Simulation summary

In the lab, C12H8O2S (C2/c) at ambient pressure shows a volume of 10.61 Å³/atom (173 K, diffraction). C12H8O2S (space group C2/c, monoclinic) (at p = 1 GPa) was studied in PET-OMat-S+D3(BJ) (machine-learned potential), where its volume equals 9.5 Å³ per atom. Hf3ZrPd4Ge4 (space group Pm, monoclinic) (+0.5% (001) biaxial strain) was studied in PBE0, where its energy relative to the unstrained cell equals 0.792 meV/atom and its mean in-plane stress, positive in tension equals 1.487 GPa. Within rVV10, C2Cl3N (space group P21/c, monoclinic) (at p = 1.5 GPa) is found to have a hole mass (harmonic mean over directions) of 2.555 m_e. PtGe (space group P63/mmc) was studied in TM (remark: doubtful: the cell isn't fully relaxed), where its density of states within about 0.2 eV of the Fermi level equals 0.418 states/eV per atom and its mean Fermi velocity equals 8.667 10⁵ m/s. Within r2SCAN meta-GGA, Sn3GeO8 (space group Pmmm, orthorhombic) is found to have a longest distance from O to its first shell of neighbours of 2.118 Å. HfTi4N5 (space group I4/mmm, tetragonal) was studied in r2SCAN meta-GGA, where its energy of formation equals -1.92 eV per atom. W3Mo2Ru5 (space group P4/mmm, tetragonal) was studied in DFT (PBEsol), where its elastic constant C33 equals 452.9 GPa, its elastic constant C44 equals 167.0 GPa, its Poisson's ratio (Hill average) equals 0.314, its longitudinal speed of sound in a polycrystal equals 5.898 km/s, its transverse speed of sound in a polycrystal equals 3.069 km/s and its elastic Debye temperature equals 419.7 K. Zr3V3Ir2 (space group Pmm2, orthorhombic) was studied in PET-MAD-S 1.6 (machine-learned potential) (remark: without LO-TO splitting), where its top optical phonon equals 284 cm⁻¹.